First-principles data

monoclinic Ta2VCN2 (Pm, #6) | MACE-MPA-0 (machine-learned potential) | formation energy -0.65 eV per atom
rock-salt ZrN (Fm-3m) | optB88-vdW (remark: without LO-TO splitting) | highest zone-center phonon 483 cm⁻¹
tetragonal Ca2ZrPbO6 (P4/mmm, #123) | GGA-PBE | electron effective mass 0.32 electron masses
trigonal NaCaLaI6 (P312, #149) | GGA-PBE | hole mass (harmonic mean over directions) 0.881 m_e | shear modulus (Hill average) 7.11 GPa | Young's modulus (Hill average) 18.63 GPa | elastic constant C11 24.39 GPa | elastic constant C12 12.08 GPa
GeF2 (Pnma) | GLLB-SC | theoretical smallest direct gap 6.848 eV
monoclinic Li2TaNbO6 (C2, #5), ε = +3% along [001], all other strain components zero | rSCAN (remark: doubtful) | hole mass (harmonic mean over directions) 1.648 m_e
Cs3YBr6 (Fm-3m), at 1.5 GPa | PBE0 | theoretical band gap 6.13 eV
orthorhombic ordered Ge0.5Si0.5O2 (Pmma, #51) | r²SCAN | lattice constant a 5.390 Å | lattice constant b 5.416 Å | lattice constant c 7.704 Å | density 2.432 g/cm³ | mean distance to the nearest neighbour 1.640 Å
cubic FeCoPd2 (Fm-3m, #225) | GGA-PBEsol | volume 13.1 Å³ per atom
rhombohedral KLuS2 (R-3m, #166), external pressure of 0.5 GPa | GGA-PBE | theoretical band gap 2.32 eV; vs experimental value: KLuS2 (R-3m): optical gap 4.03 eV (at room temperature, by photoluminescence excitation, on Eu-doped single-crystalline platelets)
GaP, under biaxial strain of +2.4% in the (001) plane, other dimensions fixed | GFN1-xTB (tight binding) | energy relative to the unstrained cell 11.87 meV/atom | mean in-plane stress, positive in tension 3.323 GPa
TaSbO5 (Cmcm) | GGA-PBE | volume 14.1 Å³ per atom
fluorite-type PtAl2 (Fm-3m, #225) | GGA-PBE | elastic constant C44 44.88 GPa
monoclinic Mo6C5 (C2/m, #12) | PW91 | density of states within about 0.4 eV of the Fermi level 0.606 states/eV per atom
monoclinic SiCO4 (C2, #5) | SevenNet-l3i5 (machine-learned potential) | formation energy -1.89 eV per atom
hexagonal Nb3Al3C5 (P63/mmc, #194) | SevenNet-0 (machine-learned potential) | shear modulus (Hill average) 99.72 GPa | Young's modulus (Hill average) 257.2 GPa | elastic constant C11 366.0 GPa | elastic constant C12 174.5 GPa | elastic constant C13 121.6 GPa | elastic constant C33 290.9 GPa
3R-WS2, biaxially strained by +1% in the (10-10) plane | GW (G0W0 from PBE) | theoretical band gap 1.43 eV; vs experimental value: unstrained WS2 (3R, R3m): optical gap 2.07 eV
SnTe (P63/mmc) | rev-vdW-DF2 | volume 40.4 Å³ per atom; vs experimental value: SnTe (Fm-3m): volume 31.11 Å³/atom (diffraction)
rhombohedral GaAlAsSb (R3m, #160), +0.5% [0001] uniaxial strain | GGA-PBEsol | mean transverse strain -0.103 %
In3Al2P5 (I-4m2), +2% biaxial strain in the (001) plane | HSE03 | theoretical smallest direct gap 1.814 eV; vs experimental value: In3Al2P5 (alloy, P63mc): band gap 2.23 eV (nanostructure, 300 K, photoluminescence)
gray tin (Sn) | GFN1-xTB (tight binding) | volume 34.4 Å³ per atom; vs experimental value: volume 34.19 Å³/atom (diffraction)
Ag4In (P-6m2) | GGA-PBEsol | lowest optical phonon at the zone centre (negative if imaginary) 24.91 cm⁻¹
trigonal MoZrC2 (P3m1, #156) | r²SCAN | formation energy -0.13 eV per atom
cubic ZnTiPt2 (Fm-3m, #225), cell parameters taken from LiTiPt2 | GGA-PBE | density of states within about 0.2 eV of the Fermi level 0.678 states/eV per atom | mean Fermi velocity 4.535 10⁵ m/s
trigonal ordered InAs0.5P0.5 (P3m1, #156) | GGA-PBEsol | density 5.196 g/cm³ | mean distance to the nearest neighbour 2.578 Å | lattice constant a 4.231 Å | lattice constant c 20.75 Å | mean distance from the In site to its 4 nearest neighbours 2.592 Å
tetragonal Co2Cu (P4/mmm, #123) | RPBE | magnetic moment 1.22 μB per atom
trigonal Hg2Zn2S3Se (P3m1, #156) | Stillinger-Weber (force field) | bulk modulus 77 GPa
siderite (FeCO3) (R-3c, #167), under biaxial strain of +1.6% in the (0001) plane, other dimensions fixed | LDA | magnetic moment 0.80 μB per atom
tetragonal ordered Ba0.5Sr0.5F2 (P4/nmm, #129), biaxially strained by +1% in the (001) plane | HSE06@PBE | theoretical smallest direct gap 8.933 eV
Pb2BiNbO6 (Pmm2) | GGA-PBEsol | electron effective mass 0.54 electron masses
HfO2 (C2/m), +1.6% biaxial strain in the (100) plane, other dimensions held | GLLB-SC (remark: doubtful) | hole mass (harmonic mean over directions) 5.689 m_e
monoclinic GaAl2BN4 (Cm, #8) | PET-OMat-S (machine-learned potential) | formation energy -0.94 eV per atom